First-principles data

crystal & space group & case & method & remark & result & lab value \\
\hline
SrLaCrO$_4$ & I4mm, #107 & - & r²SCAN & - & highest magnetic moment on any atom 2.28 μ_B; magnetisation μ$_{0M}$ 0.00 T; energy advantage of parallel spin alignment over the best alternative arrangement -105 meV per magnetic atom & SrLaCrO4 (tetragonal K2NiF4-type layered perovskite, I4/mmm): ordered moment 2.25 μB (single crystal, for Cr, 4 K, single-crystal neutron diffraction) \\
SrLu$_2$ZnO$_5$ & Cmcm, #63 & - & HSE06 & - & calculated band gap 4.94 eV & - \\
TiFe$_2$B$_2$ & Pmm2, #25 & - & r²SCAN & the magnetic order is undecided & highest magnetic moment on any atom 2.94 μ_B; magnetisation μ$_{0M}$ 1.22 T; unsigned degree of spin polarisation at E$_F$ 31 %; energy advantage of parallel spin alignment over the best alternative arrangement 0.0 meV per magnetic atom & - \\
Na$_2$AgBi & P6$_3$/mmc, #194 & - & r²SCAN & - & mean atomic volume 27.1 Å³ per atom & - \\
Ni$_2$CoO$_6$ & P$\bar{3}$1m, #162 & - & r2SCAN+rVV10 & - & total magnetic moment per atom 0.00 μB/atom & - \\
K$_2$Na$_3$TlO$_4$ & P2$_1$/m, #11 & - & r²SCAN & - & calculated density 4.15 g/cc; energy relative to competing phases -14 meV per atom; crystal binding energy relative to isolated atoms 3.16 eV/atom & - \\
calcium metaplumbate (CaPbO$_3$) & Pnma, #62 & - & HSE06 & - & calculated band gap 1.71 eV & - \\
Co$_3$Al$_2$Si$_2$ & Cmmm, #65 & - & r²SCAN & - & B$_0$ 192 GPa & - \\
epsilon-iron oxyhydroxide & - & - & r2SCAN+rVV10 & - & highest magnetic moment on any atom 3.74 μ_B; magnetisation μ$_{0M}$ 0.00 T; energy advantage of parallel spin alignment over the best alternative arrangement -304 meV per magnetic atom & FeO(OH) (Pnma): ordered moment 3.8 μB (powder, for Fe, quoted from Bocquet and Kennedy); FeO(OH) (α, goethite, Pnma): saturation magnetisation 0.0025 T (298 K, approximate, weak ferromagnetism of antiferromagnet) \\
lutetium hafnate (Lu$_2$Hf$_2$O$_7$) & Ama2, #40 & - & HSE06 & - & calculated band gap 5.29 eV & - \\
TaW$_4$Ge$_4$ & I4/m, #87 & - & r²SCAN & - & mean atomic volume 16.8 Å³ per atom & - \\
Gd$_2$CI & R$\bar{3}$m, #166 & - & r²SCAN & - & highest magnetic moment on any atom 7.06 μ_B; magnetisation μ$_{0M}$ 1.81 T; unsigned degree of spin polarisation at E$_F$ 16 %; energy advantage of parallel spin alignment over the best alternative arrangement 8 meV per magnetic atom & - \\
LiYS$_2$ & P4/mmm, #123 & - & HSE06 & - & mean atomic volume 20.1 Å³ per atom & - \\
LiC6I & P3m1 & - & r2SCAN+rVV10 & - & mean atomic volume 14.5 Å³ per atom & - \\
SrSe$_{11}$O$_{23}$ & Pm, #6 & - & r2SCAN+rVV10 & - & calculated density 4.30 g/cc; energy relative to competing phases 32 meV per atom; crystal binding energy relative to isolated atoms 3.70 eV/atom & - \\
manganese selenide (MnSe) & Cm, #8 & - & r2SCAN+rVV10 & - & highest magnetic moment on any atom 4.25 μ_B; magnetisation μ$_{0M}$ 0.00 T; energy advantage of parallel spin alignment over the best alternative arrangement -155 meV per magnetic atom & - \\
ScIr$_3$B$_2$ & P6/mmm, #191 & - & PBE & - & total magnetic moment per atom 0.00 μB/atom & - \\
NiV2Br6 & P2/m & - & r2SCAN+rVV10 & - & calculated density 4.98 g/cc; energy relative to competing phases 40 meV per atom; crystal binding energy relative to isolated atoms 3.68 eV/atom & - \\
Ba$_3$Zr$_2$O$_5$(O$_2$)$_2$ & Cmc2$_1$, #36 & - & r2SCAN+rVV10 & - & calculated density 5.78 g/cc; crystal binding energy relative to isolated atoms 6.17 eV/atom & - \\
Zr$_3$Ta$_2$ReSi$_3$ & P4/nmm, #129 & - & PBE & - & mean atomic volume 17.8 Å³ per atom & - \\
ordered KMgAs$_{0.5}$P$_{0.5}$ & P4/nmm, #129 & - & r2SCAN+rVV10 & - & formation energy -0.83 eV/atom & - \\
MgBeP$_2$O$_7$ & P1, #1 & - & HSE06 & - & formation energy -2.56 eV/atom & - \\
Be$_2$BC & P$\bar{3}$m1, #164 & spin-unpolarized & PBE & - & formation energy 0.07 eV/atom & - \\
NaCuV$_2$O$_6$ & R3, #146 & - & r²SCAN & - & formation energy -2.13 eV/atom & - \\
MnZrBr$_6$ & R$\bar{3}$, #148 & - & r2SCAN+U+rVV10 & - & total magnetic moment per atom 0.00 μB/atom & - \\
HfTa$_3$Te$_2$ & P4mm, #99 & - & r2SCAN+rVV10 & - & mean atomic volume 22.1 Å³ per atom & - \\
UNTe & P4/nmm, #129 & - & r²SCAN & - & formation energy -1.45 eV/atom & - \\
SnReF$_8$ & P4/mmm, #123 & - & r²SCAN & - & highest magnetic moment on any atom 1.34 μ_B; magnetisation μ$_{0M}$ 0.00 T; energy advantage of parallel spin alignment over the best alternative arrangement -146 meV per magnetic atom & - \\
Ti2N & P-31m & - & r²SCAN & - & mean atomic volume 12.2 Å³ per atom & Ti2N (I41/amd): volume 12.58 Å³/atom (diffraction) \\
HBO2 & R3 & - & r²SCAN & - & calculated density 2.46 g/cc; energy relative to competing phases 38 meV per atom; crystal binding energy relative to isolated atoms 5.49 eV/atom & HBO2 (cubic, P-43n): density 2.487 g/cm³ (single crystal) \\
Ba(OH)$_2$·3H$_2$O & Pm, #6 & - & r²SCAN & - & mean atomic volume 8.1 Å³ per atom & BaH8O5 (Pnma): volume 9.28 Å³/atom (diffraction) \\
Be$_{11}$C$_4$N$_2$ & P$\bar{4}$m2, #115 & - & r2SCAN+rVV10 & - & mean atomic volume 6.8 Å³ per atom & - \\